First-principles data

## rock-salt silver monochloride [Fm3̄m], (001) slab, film 8.4 angstroms in thickness
GGA-PBE results
calculated E_g^dir: 2.510 eV
lab value: bulk AgCl (Fm-3m): smallest direct gap 5.15 eV (single crystal, direct transition at zone centre)

## GaAl2Sb3, (11-20) film, about 9 Å thick ({110} on the underlying cubic axes), with Bi for the outermost Sb
HSE06@PBE results
calculated E_g^dir: 1.528 eV

## In₂Ga₂AlP₅ [R3m], (112̄0) slab, film 4.0 angstroms in thickness
GGA-PBEsol results
calculated E_g^dir: 2.038 eV

## tetragonal silicon(IV) sulfide, (110) slab, film 5.7 angstroms in thickness
r²SCAN results
calculated E_g^dir: 2.635 eV

## cristobalite silicon(IV) oxide [P4₁2₁2]
r²SCAN results
calculated E_g^dir: 6.374 eV
lab value: SiO2 (P42/mnm): optical gap 8.75 eV (single crystal, 290 K, optical absorption threshold)

## Pb₃C₂Ge [P3m1], (112̄0) slab, film 8.0 angstroms in thickness
r²SCAN results
remark: doubtful: the gap is so narrow that the bands may be crossed or inverted
calculated E_g^dir: 0.181 eV

## Bi₂Te₃ (dibismuth tritelluride) [R3̄m], two-dimensional (2D) nanosheet, 1L
HSE results
calculated E_g^dir: 1.824 eV
lab value: bulk Bi2Te3 (R-3m): smallest direct gap 0.18 eV

## wurtzite ZnSe [P63mc], (11-20) surface, 8.1 Å film
HSE06@PBE results
calculated E_g^dir: 2.994 eV
lab value: bulk ZnSe (wurtzite, P63mc): band gap 2.8 eV (0 K, direct)

## scheelite-type RbTcO4 [I41/a]
HSE results
calculated E_g^dir: 4.910 eV

## Mo₂SSe₃ [Cm], two-dimensional (2D) nanosheet, 2-layer slab
HSE06@PBE results
calculated E_g^dir: 1.788 eV

## InAl₂Sb₃ [P3m1]
DFT-LDA results
calculated E_g^dir: 0.410 eV

## RbMo₃Te₃ [P6₃/m], (0001) slab, film 9.1 angstroms in thickness
GGA-PBEsol results
calculated E_g^dir: 0.229 eV

## In₂TeSe [P6₃mc], two-dimensional (2D) nanosheet, 3-layer slab
r2SCAN+D3(BJ) results
calculated E_g^dir: 0.953 eV

## HfSiC₂ [R3m], (112̄0) slab, film 8.2 angstroms in thickness
PBE0@PBE results
calculated E_g^dir: 2.274 eV

## SnGeSeTe [Pm], sheet, 2 layers
HSE06@PBE results
calculated E_g^dir: 0.807 eV

## Mg₄ZnS₅ [C2/m], (100) slab, film 21.2 angstroms in thickness
r²SCAN results
calculated E_g^dir: 1.732 eV

## beta-gallia, (100) slab, film 11.9 angstroms in thickness
HSE06@PBE results
calculated E_g^dir: 3.968 eV
lab value: bulk Ga2O3 (β, C2/m): smallest direct gap 4.9 eV (ARPES)

## Ga₂Al₃As₃Sb₂ [Cm]
HSE06@PBE results
calculated E_g^dir: 1.000 eV

## hexagonal diamond (carbon)
HSE06@PBE results
calculated E_g^dir: 6.276 eV
lab value: C (diamond, Fd-3m): smallest direct gap 7.12 eV (single crystal, 133 K, reflectance)

## Ta₂O₅ (tantalum(V) oxide) [Cmmm], (010) slab, film 19.7 angstroms in thickness
PBE0@PBE results
calculated E_g^dir: 4.410 eV
lab value: bulk Ta2O5 (Amm2): band gap 4.0 eV (powder, diffuse reflectance)

## Ge5Si [Imm2], (010) surface, 12.0 Å film, hydrogen-capped
HSE06@PBE results
calculated E_g^dir: 1.533 eV

## PbZrBr₆ [P312], two-dimensional (2D) nanosheet, 2-layer slab
HSE06@PBE results
calculated E_g^dir: 3.971 eV

## In₃P₂Sb [I4̄m2], (100) slab, film 4.3 angstroms in thickness
GGA-PBE results
calculated E_g^dir: 1.103 eV

## InAl₂P₃ [P3m1], (112̄0) slab, film 4.0 angstroms in thickness
PBE0@PBE results
calculated E_g^dir: 3.740 eV

## MgO [Fm-3m], (110) surface, 9.0 Å film
PBE0@PBE results
calculated E_g^dir: 4.340 eV
lab value: bulk MgO (Fm-3m): band gap 7.67 eV (ground-state structure, not zinc-blende; at Γ)

## LaYO₃ (lanthanum yttriate) [C2/m], (001) slab, film 11.4 angstroms in thickness
r²SCAN results
calculated E_g^dir: 4.041 eV

## GeSiO₄ [P2₁/c], (001) slab, film 9.3 angstroms in thickness
GGA-PBEsol results
calculated E_g^dir: 2.597 eV

## KLuS₂ (potassium lutetium sulfide) [R3̄m], (112̄0) slab, film 8.0 angstroms in thickness
r²SCAN results
calculated E_g^dir: 3.025 eV

## greenockite (cadmium(II) sulfide)
GGA-PBEsol results
calculated E_g^dir: 1.157 eV
lab value: band gap 2.4 eV (greenockite)

## SnSi₃ [P3m1], (112̄0) slab, hydrogen-terminated film, 10.0 Å thick
GGA-PBEsol results
calculated E_g^dir: 1.518 eV

## Re₃Te₂Se₂Br [P1̄], two-dimensional (2D) nanosheet, 1L
HSE06@PBE results
calculated E_g^dir: 1.541 eV

## KAlMo₂O₈ (potassium aluminium molybdate) [P3̄m1], (101̄0) slab, film 4.9 angstroms in thickness
HSE06@PBE results
calculated E_g^dir: 2.145 eV